At the MS-B86bl level, trigonal VSSe [P3m1, #156] (on the lattice of HfSSe) shows a DOS near E_F (about ±0.4 eV) of 0.494 states/eV per atom, a DOS spin polarization near E_F of 53.36 % and a largest single-site spin moment (m_max) of 1.436 μ_B.

At the PBEsol level, rhombohedral Cd4ZnSe5 [R-3m, #166] (on the lattice of Mg4ZnSe5) shows a DOS near E_F (about ±0.2 eV) of 0.281 states/eV per atom.

At the Stillinger-Weber (force field) level, zinc-blende GaN (+1.5% uniaxial strain along [111]) shows an energy difference ΔE with respect to the unstrained lattice of 2.476 meV/atom and an applied uniaxial stress (σ > 0 for tension) of 4.633 GPa.

According to r²SCAN+rVV10, cubic Ba2SbAsO6 [Fm-3m, #225] (remark: doubtful: the cell and its end members may not have kept one structure) has an energy of mixing ΔE_mix (reference states: BaSbO3 and BaAsO3, both in space group R-3) of 7.482 meV/atom.

According to LDA, Li2AgSn [Fm-3m] (on the lattice of Rh2AgSn) has a DOS near E_F (about ±0.2 eV) of 0.262 states/eV per atom and an avg. Fermi velocity v_F of 11.38 10⁵ m/s.

At the PBE0 level, Ca2Ag2SeTeF2 [P4mm] shows a computed band gap of 2.36 eV.

According to r2SCAN, trigonal Ga3AlP2As2 [P3m1, #156] has a static dielectric constant of 11.5.

At the HSE06 level, trigonal KNaZn2Sb2 [P-3m1, #164] shows a computed smallest valence-to-conduction band gap at the same k-point of 1.454 eV and a hole effective mass (harmonic mean over directions) of 0.157 mₑ.

At the r2SCAN level, orthorhombic Sr2PdPtPb6 [Amm2, #38] shows an atomic volume of 29.3 Å³ per atom.

At the BEEF-vdW level, rhombohedral V4Cr [R-3m, #166] (at 12 GPa) shows an atomic volume of 12.3 Å³ per atom.

At the r²SCAN+rVV10 level, monoclinic CdGe2O2Br2 [C2/m, #12] shows an average electron effective mass of 0.46 mₑ.

At the RS-DDH level, orthorhombic Ga2Al3P3As2 [Imm2, #44] (at 3 GPa) shows a computed smallest valence-to-conduction band gap at the same k-point of 2.182 eV.

According to r²SCAN+D4, monoclinic SrZn2F6 [C2/m, #12] has an atomic volume of 14.5 Å³ per atom.

At the PET-OMat-S (machine-learned potential) level, rhombohedral BaPdInSn [R3m, #160] shows an atomic volume of 30.1 Å³ per atom.

According to rigid-ion Morse (force field), tetragonal Ba2ZrGeO6 [P4/mmm, #123] has an arithmetic mean of the Voigt and Reuss shear moduli of 107.1 GPa, an E_VRH of 268.5 GPa, an elastic modulus C11 of 316.9 GPa, an elastic modulus C12 of 102.1 GPa, an elastic modulus C13 of 115.6 GPa and an elastic modulus C33 of 339.6 GPa.

At the r2SCAN level, cubic TiMo2Ir [F-43m, #216] (on the lattice of TiMo2Al) shows an average nearest-neighbor distance of 2.721 Å and a mean distance d_avg of the 8 nearest atoms from the Ir site of 2.721 Å.

According to HSE06, tetragonal Sr2CuInO3Se [P4/nmm, #129] (on the lattice of Sr2CuInO3S) (remark: without LO-TO splitting) has a maximum zone-center phonon frequency (no LO-TO splitting) of 657 cm⁻¹.

According to HSE06, Rh3In4 [Cmmm] has a computed band gap of 0.00 eV.

According to HISS, trigonal ScGa4AlP6 [P3m1, #156] (remark: doubtful: the cell is unstable against strain in DFT) has a bulk modulus of 90 GPa.

At the PBEsol level, tetragonal La3LuNa4O4 [I4mm, #107] shows a lowest q = 0 optical phonon frequency ν_opt (minus sign if imaginary) of 53.30 cm⁻¹.

According to HSE06, Be2HgZnTe4 [P3m1] has an atomic volume of 27.0 Å³ per atom.

According to PBEsol+DMFT, orthorhombic Zr2VN3 [Amm2, #38] (on the lattice of Nb2VN3) has a largest persistent d-electron local moment in the paramagnet of 0.260 μ_B, a largest instantaneous d-shell moment m_inst of 1.686 μ_B and a quasiparticle mass enhancement factor m*/m_b of 1.176.

According to r²SCAN+SOC, tetragonal K2SeI4 [I4/mmm, #139] has an atomic volume of 43.7 Å³ per atom.

At the r²SCAN+D3(BJ)-ATM level, rhombohedral Na2SnTeO6 [R3, #146] shows an atomic volume of 12.8 Å³ per atom. Experiment gives Na2SnTeO6 (P21/c) a volume of 11.35 Å³/atom (diffraction).